First-principles data

Compound, Space group, Case, Method, Remark, Result, observed
zinc-blende gallium bismuthide, F-43m, "In_Ga, substitution level 1/16", DFT-PBEsol, -, average DOS within approximately ±0.4 eV of the Fermi level 0.114 states/eV per atom, -
tetragonal Ni2HgSi (nickel mercury silicide), P4/mmm, -, DFT-PBE, -, unit-cell edge length a 2.853 Å; cell length c 6.672 Å; density 10.58 g/cm³; ⟨d_NN⟩ 2.501 Å; separation of the closest pair of atoms 2.384 Å, -
rhombohedral InBP2, R3m, "(11-20) face, d_slab = 5.4 Å", DFT-PBE, doubtful: it includes the strain energy of another functional's geometry, surface energy γ 0.14 J m⁻², -
cubic perovskite potassium manganese fluoride, Pm-3m, "Al_Mn, substitution level 1/8", DFT-PBEsol, -, unit-cell edge length a 4.171 Å; ⟨d⟩ from the doped site to its 6 NNs 1.845 Å; relative change in mean atomic volume -0.820 %, -
Bi3Sb3Se4Te5, -, two-dimensional crystal, DFT-PBE, doubtful, conduction band minimum below the vacuum level 4.38 eV, -
1T-titanium diselenide, P-3m1, "In_Ti, substitution level 1/9", PBE+D3(BJ), -, substitution energy E_sub 3.15 eV, -
monoclinic Sn4S6TeSe, Pm, -, PBE+D3(BJ), -, density 4.990 g/cm³; ⟨d_NN⟩ 2.626 Å; unit-cell edge length a 6.501 Å; cell parameter along the b axis 3.706 Å; cell length c 12.07 Å; conventional unit cell angle β 91.07 deg, -
monoclinic CdAl4O7 (cadmium aluminum oxide), C2/c, "Hg_Al (site 2 of 2), Hg doping level: 6.25%", DFT-PBEsol, -, net spin magnetisation per cell 1 μB; maximum local spin moment 0.187 μB, -
rhombohedral PbHgTe2 (lead mercury telluride), R3m, "two-dimensional crystal, 3-layer-thick film", optB86b-vdW, doubtful, ionization energy 5.07 eV, -
trigonal HfSiC2, P3m1, "neutral V_C (site 4 of 6), 36-atom supercell, referenced to the pure elements", DFT-r2SCAN, -, ΔE_f 2.21 eV, -
trigonal ordered In0.5Al0.5As, P3m1, "(11-20) face, d_slab = 4.1 Å", DFT-r2SCAN, -, ionization energy 5.75 eV, -
cubic InSr2PO6, Fm-3m, "(110) face, d_slab = 8.2 Å", DFT-PBEsol, -, electron work function 5.33 eV, -
trigonal InAl2N3 (indium aluminum nitride), P3m1, "Ga_Al (site 1 of 4), substitution level 1/12", DFT-PBEsol, -, substitution energy E_sub 1.72 eV, -
tetragonal LaOBiS2, P4/nmm, -, PBE+D3(BJ), -, unit-cell edge length a 4.019 Å; cell length c 13.90 Å; density 6.330 g/cm³; ⟨d_NN⟩ 2.519 Å; avg. interlayer spacing 13.90 Å, "a = 4.065, c = 13.861 Å (tetragonal layered, CeOBiS2 type, 300 K, synchrotron powder XRD)"
chalcopyrite-type zinc tin antimonide, -, -, HSE03, -, "calculated direct gap E_g,dir 0.355 eV", band gap = 0.4 eV (chalcopyrite)
Ga2AlN3, Imm2, -, DFT-PBEsol, -, ΔH_f -0.91 eV/atom, -